First-principles data

GGA-PBE run on BiFe2AlO6 (R3), -4.5% (0001) biaxial strain finished: max. atomic spin moment m_s = 3.352 Bohr magnetons, elastic strain energy = 41.71 meV atom⁻¹, direction-averaged in-plane stress σ_ip (positive for tension) = -12.82 GPa
LDA run on 2H-AlP, external pressure of 8 GPa finished: static dielectric constant κ = 10.3 [observed: AlP (F-43m) at ambient pressure: static permittivity = 9.8 (compilation)]
GGA-PBE run on FeNi (Pm-3m) finished: magnetic moment = 1.76 μB per atom [observed: Fe0.5Ni0.5 (alloy, Fm-3m): saturation moment per atom = 1.56 μB (single crystal, 300 K, disordered, volume magnetization)]
LDA run on ZrSe2 (Fm-3m) finished: ⟨v_F⟩ = 3.287 10⁵ m/s
PBE+rVV10L run on CdHgBe2S4 (P3m1), uniaxial strain ∥ [0001]: +1.5%, transverse dimensions constant finished: calculated electronic band gap = 0.68 eV
PW91 run on Cs2AuGaCl6 (Fm-3m) finished: volume per atom = 28.0 Å3/atom
GGA-PBEsol run on YPt2AlP (P4/nmm) finished: volume per atom = 17.5 Å3/atom
GFN1-xTB (tight binding) run on GeSi5N8 (Pm), +1.5% (001) biaxial strain finished: electron effective mass = 0.96 mₑ
GGA-PBEsol run on rutile MgF2 (P42/mnm) finished: length of lattice vector a = 4.639 Å, lattice parameter c = 3.062 Å, theoretical density = 3.140 g/cm3, average nearest-neighbor distance ⟨d_NN⟩ = 1.990 Å, min. Mg–1NN distance = 1.990 Å, distance from Mg to its farthest first-shell neighbor = 2.002 Å [observed: a = 4.64, c = 3.06 Å (rutile), density = 3.148 g/cm³ (sellaite)]
SevenNet-0 (machine-learned potential) run on Cu6AlSn (Pmm2) finished: volume per atom = 13.4 Å3/atom
GGA-PBEsol run on Cu2HgBr4 (I-42m) finished: bulk modulus B = 19 GPa
Stillinger-Weber (force field) run on Cd5Zn5S2Te8 (Cm), (100) plane strained biaxially by +2%, remaining dimensions unchanged finished: elastic strain energy = 8.761 meV atom⁻¹, direction-averaged in-plane stress σ_ip (positive for tension) = 2.332 GPa
CHGNet 0.3.0 (machine-learned potential) run on HfSi3O8 (P3) finished: volume per atom = 18.7 Å3/atom
GGA-PBEsol run on ZrTiN2 (R-3m) finished: E_form = -1.91 eV per atom
GGA-PBEsol run on RuCoAl2 (P4/mmm) finished: electronic density of states near the Fermi level (within about 0.2 eV) = 0.548 states/eV per atom, ⟨v_F⟩ = 3.992 10⁵ m/s, Voigt–Reuss–Hill shear modulus = 117.9 GPa, E_Hill = 296.6 GPa, second-order elastic constant C11 = 323.7 GPa, second-order elastic constant C12 = 137.2 GPa
PET-OMat-S (machine-learned potential) run on MgAl2SiO6 (P-6m2), external pressure of 3 GPa finished: volume per atom = 9.7 Å3/atom